Simulation summary

We ran MACE-MPA-0 (machine-learned potential) on V_{N}^0 (site 6 of 16) in Si9Ge3N16 (P1) (28-atom supercell, referenced to the pure elements) and found that its formation energy is 3.53 eV.
When the (11-20) surface of Co2Pd (P-3m1) (5.1 Å film) is calculated with GGA-PBE, the magnetic moment is 1.30 μB per atom.
We ran GGA-PBE on V_{N}^0 in ZrTiN2 (R-3m) (28-atom supercell, referenced to the pure elements) and found that its formation energy is 2.71 eV.
We ran PBE+D3(BJ) on a freestanding sheet of BiSbSeTe2 (C2/m) (2L) and found that its hole mass (harmonic mean over directions) is 0.257 m_e.
We ran rev-vdW-DF2 on Cd2ZnS2Se (I-4m2) (remark: doubtful: it includes the strain energy of another functional's geometry) and found that its formation energy is -0.72 eV per atom.
We ran GGA-PBEsol on orthorhombic dinickel silicide(010) (thickness t = 5.6 Å) and found that its density of states within about 0.2 eV of the Fermi level is 0.601 states/eV per atom.
We ran HSE06@PBE on the (11-20) surface of MgZnO2 (P3m1) (8.2 Å film) and found that its ionization energy is 7.21 eV.
We ran RPBE on Te_{Se}^0 (3-fold site) in a sheet of GeSb2Se2Te2 (28-atom supercell, referenced to the pure elements) (remark: doubtful: it includes the strain energy of another functional's geometry) and found that its formation energy is 0.05 eV.
We ran r²SCAN on MgZn4S2O3 (Cm) and found that its volume is 14.6 Å³ per atom.
When Ga4AlP5(11-20) (R3m) (thickness t = 3.9 Å) is calculated with r²SCAN, the ionization energy is 5.93 eV.
When the (11-20) surface of Hg2PBr (R3m) (6.4 Å film) is calculated with revPBE, the electron affinity is 3.07 eV.
When V_{Mo}^0 in W2MoCrN4 (P3m1) (32-atom supercell, referenced to the pure elements) is calculated with PET-OMat-S (machine-learned potential), the formation energy is 0.50 eV.
We ran GGA-PBE on the (111) surface of Li2O (Fm-3m) (13.2 Å film) (remark: doubtful: it includes the strain energy of another functional's geometry) and found that its surface energy is 0.52 J/m².
When HfPdBi(110) (I4mm) (thickness t = 14.3 Å) is calculated with GGA-PBE, the surface energy is 0.98 J/m².
When the (11-20) surface of wurtzite GaAs (P63mc) (6.1 Å film) is calculated with PBE+D3(BJ), the electron affinity is 4.42 eV. Measurements on GaAs (cubic, F-43m) find an electron affinity of 4.07 eV.
When hcp metallic silver(0001) (thickness t = 11.8 Å) is calculated with GGA-PBE, the density of states within about 0.2 eV of the Fermi level is 0.288 states/eV per atom.
When TiPtSi2(100) (Pmn21) (thickness t = 4.0 Å) is calculated with GGA-PBE, the work function is 4.62 eV.
We ran GGA-PBEsol on Co3Cu3Al2(10-10) (R-3m) (thickness t = 4.7 Å) and found that its mean distance to the nearest neighbour is 2.383 Å, its distance between the film's outermost nuclei is 3.864 Å and its shortest distance between two atoms is 2.235 Å.
When SnGeO4(100) (I-4m2) (thickness t = 5.8 Å) is calculated with HSE06@PBE, the calculated smallest direct gap is 3.245 eV.
When a freestanding sheet of Ga2TeSe (Cm) (1 monolayer) is calculated with HSE06@PBE, the calculated smallest direct gap is 2.145 eV. As measured, GaTe0.5Se0.5 (alloy, monoclinic, C2/m) has a band gap of 1.8 eV (nanostructure, photoluminescence).
We ran GGA-PBE on AgTlTe(010) (Pnma) (thickness t = 4.9 Å) and found that its surface energy is 0.17 J/m².
When a neutral Zn-on-Te antisite in Zn4S2SeTe (Pm) (32-atom cell, from the pure elements) is calculated with GGA-PBE, the formation energy is 2.78 eV.
We ran GGA-PBEsol on Al5PAs4 (I-4) (remark: doubtful) and found that its electron effective mass is 0.31 electron masses.
We ran GGA-PBEsol on FeB-type titanium monosilicide(010) (Pnma) (thickness t = 9.1 Å) and found that its density of states within about 0.2 eV of the Fermi level is 0.594 states/eV per atom.
When Sb_{Si} (site 2 of 2) in HfZrSi2O8 (I-4m2) (16.7% Sb doping) is calculated with GGA-PBEsol (remark: doubtful), the net spin moment of the cell is 0.375 μB and the largest spin moment on one atom is 0.077 μB.
When ScInAl2N4 (Pm) is calculated with GGA-PBE, the bulk modulus is 155 GPa.
We ran GGA-PBEsol on manganese aluminum(110) (P4/mmm) (thickness t = 15.5 Å) and found that its surface energy is 2.20 J/m².
When sphalerite-type cadmium(II) selenide(110) (thickness t = 17.2 Å) is calculated with PBE0@PBE, the calculated band gap is 2.50 eV. Experimentally, bulk CdSe (zincblende, F-43m) has a band gap of 1.7 eV (300 K).
When TiSnS4 (C2/m) is calculated with PBE+D3(BJ), the lattice constant a is 12.65 Å, the lattice constant b is 3.523 Å, the lattice constant c is 6.244 Å, the density is 4.002 g/cm³, the mean distance to the nearest neighbour is 2.468 Å and the β of the conventional cell is 118.5 °.
We ran LAK on a freestanding sheet of germanium(II) sulfide and found that its ionization energy is 5.19 eV.
When BaCd (Pm-3m) is calculated with PBE+D3, the volume is 38.2 Å³ per atom.
When AgInTeSe (Pmm2) is calculated with AM05, the energy of mixing from AgInTe2 and AgInSe2 in the P-4m2 structure is 12.43 meV/atom.